First-principles data

Task: estimate the DFT (PBE) result for monoclinic CdPbSSe (Cm).
Answer: atomic volume 30.5 A^3/atom

Task: estimate the PBE+D3(BJ) result for AlBNAs (P-6m2) (+1% uniaxial strain along [11-20]).
Answer: atomic volume 15.0 A^3/atom

Task: estimate the PET-OMat-S (machine-learned potential) result for orthorhombic SnGeO4 (Pmn2_1) (-1.6% biaxial strain in the (001) plane).
Answer: atomic volume 11.0 A^3/atom

In experiments on Pt (Fm-3m), the volume is 15.08 Å³/atom (diffraction).
Task: estimate the DFT (PBE) result for platinum.
Answer: atomic volume 15.6 A^3/atom

Q: What does rVV10 give for Ba2BiNbO6 (Pmm2)?
A: The atomic volume is 18.0 A^3/atom.

Q: What does r2SCAN meta-GGA give for In2AlN3 (I-4m2)?
A: The atomic volume is 13.7 A^3/atom.

When unstrained CrTe (P63/mmc) is measured, the volume is 21.31 Å³/atom (diffraction).
Q: What does MACE-MPA-0 (machine-learned potential) give for NiAs-type chromium(II) telluride (P6_3/mmc) (+2% uniaxial strain along [11-20])?
A: The atomic volume is 23.4 A^3/atom.

Q: What does rigid-ion Morse (force field) give for Sn2GeSiO8 (C2/m)?
A: The atomic volume is 10.4 A^3/atom.

Task: estimate the revPBE result for chalcopyrite magnesium silicon nitride.
Answer: atomic volume 11.0 A^3/atom

Q: What does r2SCAN+D3(BJ) give for monoclinic VMo3S6Se2 (Pm)?
A: The atomic volume is 18.3 A^3/atom.

Q: What does AM05 give for tetragonal AgCuCl2 (P4/mmm)?
A: The atomic volume is 18.7 A^3/atom.

Task: estimate the DFT (PBEsol) result for rhombohedral NaAuC2N2 (R-3).
Answer: atomic volume 17.1 A^3/atom

Q: What does MEAM (force field) give for FeCoNi (P3m1) (+1% uniaxial strain along [0001])?
A: The atomic volume is 11.3 A^3/atom.

Task: estimate the TPSS result for trigonal MgAl2CSi (P3m1) (at 3 GPa).
Answer: atomic volume 14.7 A^3/atom

Q: What does GFN1-xTB (tight binding) give for monoclinic In4P3As (Cm)?
A: The atomic volume is 26.9 A^3/atom.

As measured, Co (Fm-3m) has a volume of 11.13 Å³/atom (diffraction).
Q: What does DFT (PBEsol) give for cubic cobalt metal (Fd-3m)?
A: The atomic volume is 10.9 A^3/atom.

Task: estimate the PBE+U result for cubic SrCo3Ir4O12 (Im-3).
Answer: atomic volume 11.0 A^3/atom

Q: What does GFN1-xTB (tight binding) give for hexagonal GaB5N6 (P-62m) (-0.8% biaxial strain in the (11-20) plane) (remark: doubtful: it relaxed to a cell whose proportions differ from the given one's by over 8%)?
A: The atomic volume is 10.5 A^3/atom.

In experiments on LaAlO3 (Pm-3m), the volume is 11.11 Å³/atom (diffraction).
Task: estimate the SevenNet-l3i5 (machine-learned potential) result for trigonal lanthanum aluminium oxide (P3m1).
Answer: atomic volume 13.8 A^3/atom

Q: What does DFT (PBE) give for orthorhombic LaPb2NbO6 (Amm2) (-1.5% biaxial strain in the (001) plane)?
A: The atomic volume is 18.5 A^3/atom.

Q: What does DFT (PBE) give for CdPbS2 (P4/mmm) (at 2 GPa)?
A: The atomic volume is 23.3 A^3/atom.

Task: estimate the MACE-MPA-0+D3(BJ) (machine-learned potential) result for orthorhombic Ba2SrTi3O9 (Amm2).
Answer: atomic volume 12.7 A^3/atom

Q: What does r2SCAN+D3(BJ) give for rhombohedral BiSbSe2Te (R3m) (+0.75% biaxial strain in the (0001) plane)?
A: The atomic volume is 29.9 A^3/atom.

Task: estimate the PET-OMat-S (machine-learned potential) result for tetragonal Ta3Nb4N7 (I4mm).
Answer: atomic volume 11.0 A^3/atom

When TlBr (Pm-3m) is measured, the volume is 31.52 Å³/atom (diffraction).
Q: What does PBE+SOC give for cubic thallium monobromide (Pm-3m)?
A: The atomic volume is 33.0 A^3/atom.

Q: What does DFT (PBE) give for TaNb6N7 (P-6m2)?
A: The atomic volume is 10.9 A^3/atom.

Q: What does GFN1-xTB (tight binding) give for monoclinic SiGe (Cm) (+3% uniaxial strain along [100])?
A: The atomic volume is 23.5 A^3/atom.

Q: What does revTPSS give for tetragonal BaAl2HfO6 (I-42m)?
A: The atomic volume is 10.7 A^3/atom.

Task: estimate the rev-vdW-DF2 result for tetragonal Sr3Co2S5Cl2 (I4/mmm).
Answer: atomic volume 21.1 A^3/atom

Q: What does vdW-DF-C09 give for trigonal Hf2ZrSSe5 (P3m1) (+0.8% biaxial strain in the (0001) plane)?
A: The atomic volume is 24.5 A^3/atom.

Q: What does PET-OMAD-S (machine-learned potential) give for tetragonal Al2SbAs (P-4m2)?
A: The atomic volume is 25.9 A^3/atom.

When AlAs (F-43m) is measured, the volume is 22.67 Å³/atom (diffraction).
Task: estimate the GFN1-xTB (tight binding) result for aluminium arsenide.
Answer: atomic volume 21.7 A^3/atom